r2SCAN predicts that Al3GaEu2 (R-3m, no. 166) (remark: doubtful) has a density of states within about 0.2 eV of the Fermi energy of 1.091 states/eV per atom and a spin polarisation in the vicinity of the Fermi level of 63.07 %.
MACE-MPA-0 (machine-learned potential) gives SiWO5 (Pm, no. 6) (+1.5% biaxial strain in the (001) plane) a V/N of 14 Å³ per atom.
LDA predicts that InB2PAs2 (P3m1, no. 156) has a formation energy per atom of 0.1 eV/atom.
PBEsol gives Sn2AgCu2 (P3m1, no. 156) a formation energy per atom of 0.0 eV/atom.
PET-OMAD-S (machine-learned potential) gives AgSe (C2/c, no. 15) an E − E(C2/c) of 0.00 meV per atom.
PBE gives a sheet of CdO an E_vac − E_CBM of 3.7 eV.
r2SCAN gives Ni (I4/mmm) (at 8 GPa) a density of states within about 0.2 eV of the Fermi energy of 1.014 states/eV per atom, an average Fermi velocity of 4.189 10⁵ m/s, a spin polarisation in the vicinity of the Fermi level of -71.77 % and a largest single-site spin moment (m_max) of 0.631 μ_B. When Ni (Fm-3m) at ambient pressure is measured, the ordered moment is 0.62 μB (for Ni, neutron scattering).
PET-OMat-S (machine-learned potential) gives Ni2InBiO6 (R3, no. 146) an elastic constant C44 of 67.00 GPa, a Poisson's ratio (Voigt–Reuss–Hill average) of 0.301, a longitudinal sound velocity vl (polycrystalline) of 5.528 km s⁻¹, a polycrystalline shear wave velocity of 2.947 km s⁻¹ and a Debye temperature from elastic wave velocities of 427.4 K.
PBE gives wurtzite BeO (P63mc) (+1.2% biaxial strain in the (0001) plane) an ε⊥ (normal to the (0001) plane) of -0.436 %.
PBEsol predicts that V3ScAs5 (P-62m, no. 189) (at 2 GPa) has a calculated energy band gap of 0.0 eV.
MACE-MPA-0 (machine-learned potential) predicts that Pd2Si (Fm-3m) has a bulk modulus of 137 GPa.
MS2 gives spinel-type AlFe2O4 a calculated energy band gap of 0.0 eV.
PBE gives epsilon-TiH2 (remark: doubtful: it includes the strain energy of another functional's geometry) a total energy relative to the CaF₂-type structure of -1.20 meV per atom.
MACE-MPA-0 (machine-learned potential) predicts that Zn3HgS2Se2 (Cm, no. 8) (+0.75% uniaxial strain along [100]) has an energy difference ΔE with respect to the unstrained lattice of 0.310 meV per atom and an axial stress under uniaxial loading (tensile positive) of 0.564 GPa.
RPBE predicts that Ba3C (P63/mcm, no. 193) (-0.5% biaxial strain in the (0001) plane) has a density of states within about 0.2 eV of the Fermi energy of 0.714 states/eV per atom, an energy difference ΔE with respect to the unstrained lattice of 0.209 meV per atom and an average in-plane stress (σxx + σyy)/2 (tensile > 0) of -0.163 GPa.
PBE gives SiGe3 (P-4m2, no. 115) (+1.2% biaxial strain in the (001) plane) a lowest zone-center optical phonon frequency (negative if imaginary) of 85.61 cm-1.
PBE gives Hg4CdSe5 (I-4m2, no. 119) a D_calc of 7.100 g/cm^3, a mean NN distance of 2.707 Å, an a of 4.432 Å, a lattice parameter c of 31.19 Å and a mean bond length between the Hg site and its 4 nearest neighbours of 2.714 Å.
r2SCAN gives Mg2YTaO6 (P4/mmm) a V/N of 14 Å³ per atom.
PBEsol predicts that SnIn2CdSb4 (Cm, no. 8) (-0.75% biaxial strain in the (001) plane) has an a of 15.14 Å, a lattice parameter b of 4.575 Å, a lattice parameter c of 8.019 Å, a D_calc of 5.746 g/cm^3, a mean NN distance of 2.795 Å and a shortest bond length from Cd to its first coordination sphere of 2.765 Å.
PET-OMAD-S (machine-learned potential) gives Si2GeSn (P3m1, no. 156) (-2.25% uniaxial strain along [1-100]) (remark: without LO-TO splitting) a highest phonon wavenumber at q = 0 (without LO–TO splitting) of 446 cm-1.
PBE predicts that Zn5VNd (Pnma, no. 62) has a V/N of 17 Å³ per atom.
PBEsol predicts that NbHfCN (P4/mmm, no. 123) has a V/N of 11 Å³ per atom.
rVV10 predicts that SnGe3S2Se2 (Pm, no. 6) (+0.8% biaxial strain in the (001) plane) has a longest center-to-vertex distance in the Sn coordination polyhedron of 2.847 Å and an ε⊥ (normal to the (001) plane) of -0.485 %.
SevenNet-l3i5 (machine-learned potential) predicts that VNbHf2N4 (C2/m, no. 12) (+0.8% uniaxial strain along [010]) has an energy difference ΔE with respect to the unstrained lattice of 0.515 meV per atom and an axial stress under uniaxial loading (tensile positive) of 1.916 GPa.